LiGa<sub>3</sub>O<sub>2</sub>F<sub>6</sub> (#164) / r2SCAN / net moment 0.00 μB/atom
monoclinic Pb3(PO4)2 (C2/c) / HSE06 / theoretical band gap 4.83 eV
Zn<sub>3</sub>(BO<sub>3</sub>)<sub>2</sub> (#58) / r2SCAN / volume 9.5 Å³/atom; vs experiment: Zn3(BO3)2 (Cc): volume 11.16 Å³/atom (diffraction)
Sc<sub>3</sub>Mg (#194) / r2SCAN (remark: the magnetic order is undecided) / net moment 0.44 μB/atom
MgZr<sub>2</sub>Te (#225) / r2SCAN+rVV10 / width of the hyperbolic range of photon energy 0.00 eV / chroma C* 4 / lightness L* 86 / redness a* 4 / yellowness b* -1 / least plasma energy over polarisations 4.15 eV
SrHgSiS<sub>4</sub> (#40) / r2SCAN+rVV10 / volume 23.8 Å³/atom
Nb<sub>3</sub>Ir<sub>3</sub>As<sub>4</sub> (#160) / r2SCAN / volume 19.3 Å³/atom
tetragonal Li2TiGeB2O8 (I-4) / r2SCAN / volume 10.3 Å³/atom
BiSBr (#12) / HSE06 / theoretical least direct gap 2.53 eV; vs experiment: BiSBr (Pnma): smallest direct gap 2.25 eV (nanostructure, optical absorption)
InAlTe<sub>3</sub> (#9) / r2SCAN / energy of formation -0.50 eV/atom
AcPO<sub>4</sub> (#180) / HSE06 / theoretical least direct gap 6.68 eV
ScZrN<sub>2</sub> (#166) / PBEsol, Reuss's bound at 300 K / Reuss bulk modulus at 300 K by PBEsol 230.8 GPa
CuTh2AsN2 (P63/mmc) / r2SCAN / net moment 0.00 μB/atom
Cs<sub>3</sub>CdIn<sub>8</sub> (#119) / r2SCAN+rVV10 / density 5.76 g/cm³ / energy above competing phases 6 meV/atom / cohesive energy 2.33 eV/atom / states at Fermi level 0.24 per eV per atom
K3BaMgSi (Pmmn) / r2SCAN / energy of formation -0.18 eV/atom
wurtzite CdS (P63mc) / HSE06+D3 / theoretical least direct gap 2.28 eV / density 4.89 g/cm³ / energy above competing phases -379 meV/atom; vs experiment: band gap 2.42 eV (wurtzite, at Γ), density 4.82 g/cm³ (300 K)